DFT results

We ran DFT (PBEsol) on CeAu4ZnGa in I-4m2, no. 119 and found that its longitudinal speed of sound in a polycrystal is 3.473 km/s, its transverse speed of sound in a polycrystal is 1.515 km/s and its elastic Debye temperature is 193.2 K.
We ran PBEsol+U on the (100) surface of rutile VO2 in P42/mnm (9.1 Å film) and found that its density of states within about 0.2 eV of the Fermi level is 0.252 states/eV per atom, its spin polarisation near the Fermi level is 100 % and its largest spin moment on one atom is 1.466 μB.
When ordered Mg0.5Zn0.5S0.625Se0.375 in P3m1, no. 156 is calculated with DFT (PBEsol), the theoretical widest gap near the Fermi level is 1.623 eV and the theoretical gap between filled and empty levels is 1.623 eV.
We ran rev-vdW-DF2 on Al8C3N4 in R-3m, no. 166 and found that its density of states within about 0.4 eV of the Fermi level is 0.090 states/eV per atom.
When Nb4W3 in Cm, no. 8 is calculated with HSE06 hybrid DFT, the density of states within about 0.2 eV of the Fermi level is 0.679 states/eV per atom.
We ran TM on Ti substituting for Sc in La3ScZn4 in P4/mmm (1 in 4) and found that its density of states within about 0.4 eV of the Fermi level is 0.993 states/eV per atom.
We ran MS1 on a ruthenium atom occupying a gallium lattice site in zinc-blende GaP (site fraction 1/27) (remark: doubtful: it includes the strain energy of another functional's geometry) and found that its substitution energy is 1.90 eV.
When the YbAuIn(10-10) surface in P-62m, no. 189 (13.5 Å slab) is calculated with PET-OMat-S (machine-learned potential), the surface energy is 1.09 J/m2.
We ran HSE06 hybrid DFT on the (010) surface of FeGaGe in Fddd (6.4 Å film) and found that its net magnetic moment is 0.86 μB/atom.
We ran PET-OMat-S (machine-learned potential) on the Sc3As2Se(010) surface in Immm, no. 71 (10.8 Å slab) and found that its surface energy is 0.55 J/m2.
Experimentally, BaAgBi (P63/mmc) has a volume of 32.17 Å³/atom (293 K, diffraction). When BaAgBi in P-6m2, no. 187 is calculated with PET-OMat-S (machine-learned potential), the volume is 35.0 Å³/atom.
We ran MGGAC on a gold atom occupying a gallium lattice site in corundum-type Ga2O3 (Au doping level: 6.25%) and found that its net spin moment of the cell is 1.998 μB and its largest spin moment on one atom is 0.998 μB.
We ran DFT-LDA on VMo2CrN4 in P-6m2, no. 187 (remark: doubtful: it includes the strain energy of another functional's geometry) and found that its formation energy is -1.07 eV/atom.
We ran HSE06 hybrid DFT on ZrSi2C3 in Cm, no. 8 and found that its bulk modulus is 193 GPa.
When Zr2VCo2Cu in C2/m, no. 12 is calculated with HSE06 hybrid DFT, the longitudinal speed of sound in a polycrystal is 5.709 km/s, the transverse speed of sound in a polycrystal is 2.935 km/s and the elastic Debye temperature is 401.9 K.
We ran DFT-LDA on the LaNiRuGe2(100) surface in I-4m2, no. 119 (10.2 Å slab) and found that its work function is 3.91 eV.
When a neutral V-on-Mo antisite (next to 1 V and 7 W) in VW5Mo6 in Immm (24-atom cell) is calculated with r2SCAN meta-GGA, the density of states within about 0.4 eV of the Fermi level is 0.464 states/eV per atom.
We ran HSE06 hybrid DFT on RbTlS in C2/m, no. 12 and found that its theoretical smallest direct gap is 2.303 eV.
We ran DFT (PBEsol) on a copper atom occupying a palladium lattice site (site 2 of 4) in Sr4Pd5Zn3 in P-6m2, no. 187 (site fraction 1/15) and found that its density of states within about 0.4 eV of the Fermi level is 0.416 states/eV per atom.
We ran PBEsol+DMFT on ScCrS3 in R-3 and found that its largest lasting moment of a d shell in the paramagnet is 3.089 μB and its largest instantaneous moment of a d shell is 3.303 μB.
When a tin atom occupying an aluminum lattice site (4-fold site) in Sr3Pd2Al9 in Immm, no. 71 (Sn doping level: 5.56%) is calculated with OFR2, the density of states within about 0.4 eV of the Fermi level is 0.393 states/eV per atom.
We ran DFT (PBEsol) on the Ti2IrSi2(010) surface in C2/m, no. 12 (5.8 Å slab) and found that its surface energy is 2.52 J/m2.
We ran HSE06 hybrid DFT on the SrCa2Cu9(100) surface in C2/m, no. 12 (12.6 Å slab) (remark: doubtful: it includes the strain energy of another functional's geometry) and found that its surface energy is 0.80 J/m2.
When HfZrTaTe6 in Cm is calculated with r²SCAN+D3(BJ), the volume is 30.1 Å³/atom.